First-principles data

crystal  space group  system  method  result  experiment
tetragonal Ba₂WO₅  I4cm  -  r2SCAN  net magnetic moment μ 0.00 μB per atom  -
orthorhombic SrLa₂Se₂S₂  I2₁2₁2₁  -  HSE06  enthalpy of formation -2.33 eV atom⁻¹  -
cubic NaSrGe₂O₆  Fm3̄m  -  r2SCAN+rVV10  enthalpy of formation -2.02 eV atom⁻¹  -
tetragonal Ba₃SrNiO₅  P4/nmm  -  r2SCAN+U  calculated Eg^dir 1.88 eV  -
Mn2Cu4Ga9  P-3m1  -  r2SCAN  mean imaginary relative permittivity ε″ due to interband transitions in the 800–2500 nm range 42.0; mean absorption cross section per unit volume of a small sphere in water at wavelengths from 700 to 1350 nm 4.2 μm² per μm³; mean absorption cross section per unit volume of a small sphere in water at wavelengths from 400 to 700 nm 12.3 μm² per μm³  -
Ba2Ti2NF9  P2  -  r2SCANh  calculated Eg^dir 4.51 eV; crystal density 4.67 g/cm^3  -
orthorhombic BiAsO₃  Pna2₁  -  r2SCAN+D4  volume per atom 15.3 Å³ per atom  -
Ti3WO8  P2/m  -  r2SCAN+U  calculated Eg^dir 0.99 eV  -
monoclinic Sn₃WO₆  C2/m  -  r2SCAN with the gap of HSE06, with independent particles  imaginary refractive index k of the film at 193 nm 1.13; Re(ñ) of the film at 193 nm 2.32  -
monoclinic SnBNSe  P2₁  -  r2SCAN+rVV10  G 26 GPa; Young's modulus (Y) 67 GPa  -
hexagonal NbGaAl₄  P6₃22  spin-orbit: if heavy  linear response in r2SCAN  λ 1.36  -
monoclinic Li₆Sn₄S₅  C2/m  -  HSE06  calculated Eg^dir 0.54 eV  -
rhombohedral SrYZr₂N₄  R3̄m  spin-orbit: if heavy  phonons alone in r2SCAN, at 300 K  phonon-limited electrical resistivity at room temperature (r2SCAN, including any spin-orbit correction) 22.28 μΩ·cm; conduction-electron mean free path at room temperature calculated with r2SCAN plus any correction for spin-orbit interaction 9.3 nm  -
orthorhombic Pt₂GeTe  Pmc2₁  -  r2SCAN+rVV10  volume per atom 19.8 Å³ per atom  -
orthorhombic Sr₂CdBiAs  Cmc2₁  -  r2SCAN+rVV10  volume per atom 31.2 Å³ per atom  -
Sc2O3  Pna21  -  r2SCAN  bulk elastic modulus 160 GPa  Sc2O3 (Ia-3): bulk modulus 189 GPa (powder, equation of state)
YPO4  P21/c  -  r2SCAN  volume per atom 11.3 Å³ per atom  YPO4 (I41/amd): volume 11.90 Å³/atom (diffraction)
monoclinic ZnPdO₃ (001) surface  C2/m  -  r2SCAN+rVV10  surface energy per unit area 1.40 J/m^2  -
tetragonal rubidium niobate (RbNbO₃)  P4mm  -  a learned potential, harmonic, on a structure that the potential relaxed and DFT didn't  lowest zone-center optical phonon frequency (MLIP, imaginary shown as negative) -186 cm^-1; highest Γ-point phonon frequency without LO-TO splitting (machine-learning potential) 676 cm^-1; phonon ω_min over cell-doubling q (ML potential, < 0 if imaginary) -175 cm^-1; frequency of the most unstable phonon mode with a machine-learned interatomic potential (negative, or 0 if all modes are stable) -186 cm^-1; maximum phonon frequency (machine-learning potential) 885 cm^-1  -
tetragonal ZrNb₂C₃  I4/mmm  -  r2SCAN  signed distance to the hull of all other phases (positive above) 34 meV/atom; electronic DOS g(EF) 0.32 per eV per atom  -
rhombohedral PbPoS₃  R3c  -  HSE06  calculated band gap 1.18 eV  -
MgZrSb  I4/mmm  (001) surface  r2SCAN  vacuum work function 3.50 eV  -
monoclinic NaCa₂Lu₂AsSe₂S₂  C2/m  -  r2SCAN+rVV10  enthalpy of formation -2.05 eV atom⁻¹  -
cubic Ba₄Ta₆O₁₉ (100) surface  I23  -  r2SCAN  surface energy per unit area 1.01 J/m^2  -